We ran DFT (r2SCAN) on forsterite (Mg2SiO4) (Pnma) and found that its ΔE_f is -3.08 eV atom⁻¹. As measured, Mg2SiO4 (Pnma) has a formation enthalpy of -2174 kJ/mol (298 K). We ran DFT (r2SCAN) on LaAl3 (Pm-3m) and found that its ΔE_f is -0.29 eV atom⁻¹. Experiment gives LaAl3 (P63/mmc) a formation enthalpy of -176 kJ/mol (powder, direct calorimetry). We ran HSE06+D3 on Ba4SbTe2F7 (No. 160) and found that its ΔE_f is -3.23 eV atom⁻¹. We ran DFT (r2SCAN) on ordered CuGa0.5Al0.5Te2 (No. 121) and found that its ΔE_f is -0.38 eV atom⁻¹. When inverse perovskite Ca3SnN is calculated with DFT (r2SCAN), the ΔE_f is -0.95 eV atom⁻¹. We ran r2SCAN+rVV10 on Na2TlSbS3 (P213) and found that its ΔE_f is -0.85 eV atom⁻¹. When FeN4 (P4/mmm) is calculated with DFT (r2SCAN), the ΔE_f is 0.16 eV atom⁻¹. When LiTlSe2 (No. 119) is calculated with r2SCAN+rVV10, the ΔE_f is -0.61 eV atom⁻¹. We ran r2SCAN+rVV10 on YGeS (No. 129) and found that its ΔE_f is -1.56 eV atom⁻¹. When TlAsS2 (No. 166) is calculated with r2SCAN+rVV10, the ΔE_f is -0.23 eV atom⁻¹. We ran r2SCAN+rVV10 on Hg3S2I2 (No. 74) and found that its ΔE_f is -0.29 eV atom⁻¹. When CsAuSe4 (No. 12) is calculated with r2SCAN+rVV10, the ΔE_f is -0.46 eV atom⁻¹. When Cu2ZrBr6 (Cm) is calculated with r2SCAN+rVV10, the ΔE_f is -1.02 eV atom⁻¹. When BaBe2(PO4)2 (No. 15) is calculated with DFT (r2SCAN), the ΔE_f is -2.93 eV atom⁻¹. We ran DFT (r2SCAN) on CuNi3O4 (No. 139) and found that its ΔE_f is -1.00 eV atom⁻¹. We ran DFT (r2SCAN) on Cs2PdCl4F (Amm2) and found that its ΔE_f is -1.70 eV atom⁻¹.